First-principles data

According to GW (G0W0 from HSE06), tetragonal K3Cd2F7 (space group I4/mmm) (cell parameters taken from K3Zn2F7) has a calculated band gap of 7.18 eV.
According to GGA-PBEsol, fct CoPt ((001) biaxial strain, ε = +4.5%) has a lattice constant a of 2.776 Å, a lattice constant c of 3.471 Å, a density of 15.77 g/cm³, a mean distance to the nearest neighbour of 2.620 Å, a shortest distance from Pt to its first shell of neighbours of 2.620 Å and a longest distance from Pt to its first shell of neighbours of 2.776 Å. In the lab, unstrained CoPt (P4/mmm) shows a = 2.691, c = 3.684 Å (diffraction). In the lab, unstrained CoPt (phase not stated) shows a density of 15.74 g/cm³ (annealed, partially ordered).
At the GGA-PBEsol level, monoclinic BaV3O8 (space group C2/m) (+2% biaxial strain parallel to (001), zero out-of-plane strain) shows a magnetic moment of 0.08 μB/atom.
According to GGA-PBE, hexagonal LaCrGe3 (space group P6_3/mmc) has a magnetic moment of 0.26 μB/atom. As measured, it has a saturation moment per atom of 0.25 μB (hexagonal).
At the HSE06+D3 level, C22H18B2 (space group P21/c) (at 8 GPa) shows a calculated band gap of 2.33 eV.
According to GGA-PBEsol, orthorhombic LaYNi2Ge4 (space group Amm2) ((001) biaxial strain, ε = +1.5%) has a density of states within about 0.2 eV of the Fermi level of 0.448 states/eV per atom, an energy relative to the unstrained cell of 3.403 meV/atom and a mean in-plane stress, positive in tension of 2.060 GPa.
At the r²SCAN level, Sc6ZnS2 (space group P-62m) shows a volume of 19.1 Å³/atom.
At the GGA-PBEsol level, kesterite Cu2ZnSnSe4 (space group I-4) (+1.5% biaxial strain in the (110) plane) shows a volume of 23.1 Å³/atom. Measurements on unstrained Cu2ZnSnSe4 (I-42m) find a volume of 22.93 Å³/atom (diffraction).
At the TASK level, tetragonal AuGaS2 (space group P4_2/m) shows an electron effective mass of 1.17 m_e.
According to GGA-PBEsol, rhombohedral FeBi2PbO6 (space group R3) has a formation energy of -1.18 eV/atom.
At the GGA-PBEsol level, In4N3P (space group Cm) (+0.8% biaxial strain in the (001) plane) shows a volume of 17.7 Å³/atom.
According to evGW0@r2SCAN, TiN2O6F2 (space group P-3m1) has a calculated smallest direct gap of 3.594 eV.
According to PET-MAD-S 1.6 (machine-learned potential), tetragonal GePbC (space group I4_1md) has a volume of 20.4 Å³/atom.
According to HSE06, orthorhombic TiSn3O8 (space group Immm) ((001) biaxial strain, ε = +1%) has a lattice constant a of 6.339 Å, a lattice constant b of 6.727 Å, a lattice constant c of 6.649 Å, a density of 6.232 g/cm³, a mean distance to the nearest neighbour of 2.013 Å and a shortest distance from Ti to its first shell of neighbours of 1.970 Å.
At the SevenNet-0 (machine-learned potential) level, orthorhombic V3Pt5 (space group Cmmm) shows a shear modulus (Hill average) of 59.54 GPa, a Young's modulus (Hill average) of 165.3 GPa, a highest zone-centre vibration of the computed cell of 210.6 cm⁻¹, a Poisson's ratio (Hill average) of 0.388, a longitudinal speed of sound in a polycrystal of 4.510 km/s and a transverse speed of sound in a polycrystal of 1.930 km/s.
At the r2SCAN+D3(BJ) level, monoclinic C14H24Si2 (space group C2/m) (remark: doubtful: the cell isn't fully relaxed) shows a hole mass (harmonic mean over directions) of 2.797 m_e.